{"compound": "LaPdZn2Si", "space_group": "I4mm", "method": "r2SCAN+SOC", "volume [Å³ per atom]": 19.0}
{"compound": "Lu2Se3", "space_group": "C2/m", "method": "ωB97X", "calculated band gap [eV]": 6.36}
{"compound": "Al6Cu2NiCoIr2", "space_group": "I4mm", "method": "PBEsol+SOC", "remark": "doubtful: it includes the strain energy of another functional's geometry", "energy of mixing from IrCoCuAl3 and IrNiCuAl3 in the P4mm structure [meV/atom]": 1.120}
{"compound": "As3P", "space_group": "P-1", "method": "r2SCAN+D3(BJ)", "mean distance from As to its 3 nearest neighbours [Å]": 2.433}
{"compound": "TaAu3", "space_group": "P4/mmm", "method": "PBEsol", "volume [Å³ per atom]": 17.0}
{"compound": "ScAl2N3", "space_group": "I-4m2", "system": "at 5 GPa", "method": "r2SCAN", "change in volume [%]": -2.531}
{"compound": "cadmium diarsenide (CdAs2)", "space_group": "I4_122", "method": "PBEsol+D3", "energy of formation [eV per atom]": -0.05, "experiment": "formation enthalpy -23.4 kJ/mol (by electromotive force measurements)"}
{"compound": "Al4Lu3Y", "space_group": "Im-3m", "method": "HSE06", "bulk modulus [GPa]": 69}
{"compound": "HfCu2P2", "space_group": "P-3m1", "method": "HSE06", "remark": "without LO-TO splitting", "top optical phonon [cm⁻¹]": 351}
{"compound": "B2NP", "space_group": "P-4m2", "system": "ε_[001] = +1%, uniaxial", "method": "TASK", "calculated band gap [eV]": 0.79}
{"compound": "Hf2CuAs3", "space_group": "P-4m2", "method": "PBEsol", "density of states within about 0.2 eV of the Fermi level [states/eV per atom]": 0.385, "shear modulus (Hill average) [GPa]": 55.31, "Young's modulus (Hill average) [GPa]": 145.1, "elastic constant C11 [GPa]": 203.5, "elastic constant C12 [GPa]": 97.22, "elastic constant C13 [GPa]": 86.17}
{"compound": "Rh4As4SeS3", "space_group": "R3", "method": "r2SCAN", "volume [Å³ per atom]": 16.7}
{"compound": "trigonal barium disilicide", "space_group": "P-3m1", "system": "-2.4% strain along the [11-20] axis, no transverse cell relaxation", "method": "LDA", "calculated band gap [eV]": 0.00, "experiment": "unstrained BaSi2 (orthorhombic BaSi2 type, Pnma): band gap 1.3 eV (300 K, indirect)"}
{"compound": "CaSr2BaSe3S", "space_group": "Pm", "method": "r2SCAN", "density [g/cm³]": 4.239, "mean distance to the nearest neighbour [Å]": 3.066, "lattice constant a [Å]": 7.630, "lattice constant b [Å]": 4.421, "lattice constant c [Å]": 7.641, "β of the conventional cell [°]": 109.1}
{"compound": "InGaSb2O8", "space_group": "P-1", "method": "PBEsol", "longitudinal speed of sound in a polycrystal [km/s]": 6.713, "transverse speed of sound in a polycrystal [km/s]": 3.640, "elastic Debye temperature [K]": 533.9}
{"compound": "Hf2SiC", "space_group": "P63/mmc", "method": "PBEsol", "energy of formation [eV per atom]": -0.86}
{"compound": "ordered AuCd0.5Zn0.5", "space_group": "P4/mmm", "method": "PBEsol", "energy of formation [eV per atom]": -0.21}
{"compound": "GaAlN2", "space_group": "P4/mmm", "system": "+2% biaxial strain in the (100) plane, other dimensions held", "method": "HSE06", "calculated smallest direct gap [eV]": 3.221}
{"compound": "InCo2Cr", "space_group": "I4/mmm", "method": "HSE06", "density of states within about 0.4 eV of the Fermi level [states/eV per atom]": 0.369, "spin polarisation near the Fermi level [%]": 7.91, "largest spin moment on one atom [μB]": 3.733}
{"compound": "CuNiRuTa", "space_group": "Pmmm", "method": "LDA", "volume [Å³ per atom]": 12.8}
{"compound": "Zn3Hg2Se4Te", "space_group": "R3m", "system": "at p = 2 GPa", "method": "BEEF-vdW", "remark": "without LO-TO splitting", "top optical phonon [cm⁻¹]": 221}
{"compound": "ZrPdZn2", "space_group": "Imm2", "method": "r2SCAN+D3(BJ)", "density of states within about 0.4 eV of the Fermi level [states/eV per atom]": 0.401}
{"compound": "CrMoNi8", "space_group": "P4/m", "method": "PBEsol", "density of states within about 0.2 eV of the Fermi level [states/eV per atom]": 1.170}
{"compound": "Mg2Na2PSb", "space_group": "P4mm", "method": "PBEsol", "volume [Å³ per atom]": 24.0}